SrMg2Bi2 [P-3m1] / PBEsol / volume per atom: 31.4 Å³ per atom
B2 CuPd [Pm-3m] / optB86b-vdW / mean carrier speed at the Fermi energy: 3.849 10⁵ m/s / direction-averaged Drude plasma frequency: 5.822 eV / direction-averaged resistivity scaling figure of merit (ρ0λ): 9.404 10⁻¹⁶ Ω m²
BaPbMo2O8 [I-4] / revTPSS (remark: doubtful: it includes the strain energy of another functional's geometry) / E_form: -2.12 eV atom⁻¹
ZnO [F-43m], -1% uniaxial strain along [001] / PET-MAD-S 1.6+D3(BJ) (machine-learned potential) / volume per atom: 11.7 Å³ per atom [expt.: unstrained ZnO (P63mc): volume = 11.90 Å³/atom (293 K, diffraction)]
α′-Ag3In, -1% biaxial strain parallel to (001) / PBEsol+D3(BJ) (remark: doubtful: the k-mesh, or the interpolation on it, may be too coarse) / E_strained − E_unstrained: -0.093 meV/atom / ⟨σ∥⟩ (tension positive): -0.206 GPa
cubic BAs [F-43m], +3% uniaxial strain along [111] / PBE+D3(BJ) / effective mass of electrons: 0.32 m0
NaLi7Se4 [P-43m] / PBEsol / incompressibility: 34 GPa
TlYS2 [R-3m] / PBE / computed VBM–CBM gap: 1.46 eV